Simulation summary

Within r2SCAN, BiBeNa (P6₃/mmc, No. 194) is found to have a lattice thermal conductivity at room temperature, averaged over x, y and z of 5.486 W/(m·K), a κ_L (⊥ c, 300 K) of 7.708 W/(m·K) and a mean κ_lat of the monoisotopic crystal at room temperature of 5.486 W/(m·K).
Within r2SCAN, CuHg2GaTe4 (I-4) (remark: doubtful) is found to have a lattice thermal conductivity at room temperature, averaged over x, y and z of 1.443 W/(m·K), a c-axis component of the lattice thermal conductivity tensor at room temperature of 1.372 W/(m·K) and a mean κ_lat of the monoisotopic crystal at room temperature of 1.448 W/(m·K).
Ga₄P₃As (P-43m, No. 215) was studied in PET-MAD-S 1.6 (machine-learned potential), where its lattice thermal conductivity at room temperature, averaged over x, y and z equals 41.85 W/(m·K) and its mean κ_lat of the monoisotopic crystal at room temperature equals 43.35 W/(m·K).
chalcopyrite ZnSiP2 (I-42d) (+0.8% uniaxial strain along [100]) was studied in PET-OMat-S (machine-learned potential), where its lattice thermal conductivity at room temperature, averaged over x, y and z equals 23.81 W/(m·K), its κ_L (⊥ c, 300 K) equals 23.83 W/(m·K), its c-axis component of the lattice thermal conductivity tensor at room temperature equals 23.78 W/(m·K) and its mean κ_lat of the monoisotopic crystal at room temperature equals 24.68 W/(m·K).
sphalerite ZnTe was studied in PBEsol, where its lattice thermal conductivity at room temperature, averaged over x, y and z equals 22.69 W/(m·K) and its mean κ_lat of the monoisotopic crystal at room temperature equals 23.96 W/(m·K). Experimentally, it has a thermal conductivity of 18 W/(m K) (300 K).
BaY2O4 (Fd-3m) (+2.25% biaxial strain in the (110) plane) was studied in PET-OMAD-S (machine-learned potential), where its lattice thermal conductivity at room temperature, averaged over x, y and z equals 6.463 W/(m·K) and its mean κ_lat of the monoisotopic crystal at room temperature equals 6.474 W/(m·K). Experimentally, unstrained BaY2O4 (orthorhombic, Pnma) has a thermal conductivity of 3.1 W/(m K) (298 K).
calcite-type MgCO₃ ((0001) plane strained biaxially by -0.75%) was studied in PET-OMat-S (machine-learned potential), where its lattice thermal conductivity at room temperature, averaged over x, y and z equals 15.64 W/(m·K), its κ_L (⊥ c, 300 K) equals 15.71 W/(m·K), its c-axis component of the lattice thermal conductivity tensor at room temperature equals 15.52 W/(m·K) and its mean κ_lat of the monoisotopic crystal at room temperature equals 15.98 W/(m·K). In the lab, unstrained MgCO3 (magnesite, R-3c) shows a thermal conductivity of 5.83 W/(m K) (polycrystal, 298 K), a thermal conductivity of 5.84 W/(m K) (293 K) and a thermal conductivity of 5.82 W/(m K) (298 K, natural).
MoWTe4 (P-6m2) (1 + 1 superlattice) was studied in r²SCAN+rVV10, where its lattice thermal conductivity at room temperature, averaged over x, y and z equals 17.86 W/(m·K), its κ_L (⊥ c, 300 K) equals 25.96 W/(m·K) and its mean κ_lat of the monoisotopic crystal at room temperature equals 18.74 W/(m·K).
Within PET-OMAD-S (machine-learned potential), ZnMg₂N₂ (I4/mmm, No. 139) is found to have a lattice thermal conductivity at room temperature, averaged over x, y and z of 13.35 W/(m·K), a κ_L (⊥ c, 300 K) of 13.04 W/(m·K), a c-axis component of the lattice thermal conductivity tensor at room temperature of 13.98 W/(m·K) and a mean κ_lat of the monoisotopic crystal at room temperature of 14.12 W/(m·K).
Within PET-MAD-S 1.6 (machine-learned potential), Al₂InSc₂N₅ (R-3m, No. 166) ((0001) plane strained biaxially by -1.2%) is found to have a lattice thermal conductivity at room temperature, averaged over x, y and z of 13.63 W/(m·K), a κ_L (⊥ c, 300 K) of 15.22 W/(m·K), a c-axis component of the lattice thermal conductivity tensor at room temperature of 10.45 W/(m·K) and a mean κ_lat of the monoisotopic crystal at room temperature of 13.64 W/(m·K).
Within r2SCAN, Al₂GaScN₄ (Cmmm, No. 65) (at a pressure of 8 GPa) is found to have a lattice thermal conductivity at room temperature, averaged over x, y and z of 20.03 W/(m·K) and a mean κ_lat of the monoisotopic crystal at room temperature of 20.17 W/(m·K).
AlIn₇As₈ (R3m, No. 160) was studied in PET-MAD-S 1.6+D3(BJ) (machine-learned potential), where its lattice thermal conductivity at room temperature, averaged over x, y and z equals 15.64 W/(m·K), its κ_L (⊥ c, 300 K) equals 16.88 W/(m·K), its c-axis component of the lattice thermal conductivity tensor at room temperature equals 13.17 W/(m·K) and its mean κ_lat of the monoisotopic crystal at room temperature equals 15.66 W/(m·K).
Within r2SCAN, MgTe (F-43m, No. 216) is found to have a lattice thermal conductivity at room temperature, averaged over x, y and z of 18.84 W/(m·K) and a mean κ_lat of the monoisotopic crystal at room temperature of 19.98 W/(m·K).
ZnMgO₂ (Pmmn, No. 59) was studied in r2SCAN, where its lattice thermal conductivity at room temperature, averaged over x, y and z equals 13.39 W/(m·K) and its mean κ_lat of the monoisotopic crystal at room temperature equals 13.61 W/(m·K).
Ag₂O₃ (Fdd2, No. 43) was studied in PET-OMAD-S (machine-learned potential), where its lattice thermal conductivity at room temperature, averaged over x, y and z equals 16.66 W/(m·K) and its mean κ_lat of the monoisotopic crystal at room temperature equals 16.89 W/(m·K).
Within PBEsol, ZnRbP (P4/nmm, No. 129) is found to have a lattice thermal conductivity at room temperature, averaged over x, y and z of 3.629 W/(m·K), a κ_L (⊥ c, 300 K) of 4.702 W/(m·K), a c-axis component of the lattice thermal conductivity tensor at room temperature of 1.481 W/(m·K) and a mean κ_lat of the monoisotopic crystal at room temperature of 3.689 W/(m·K).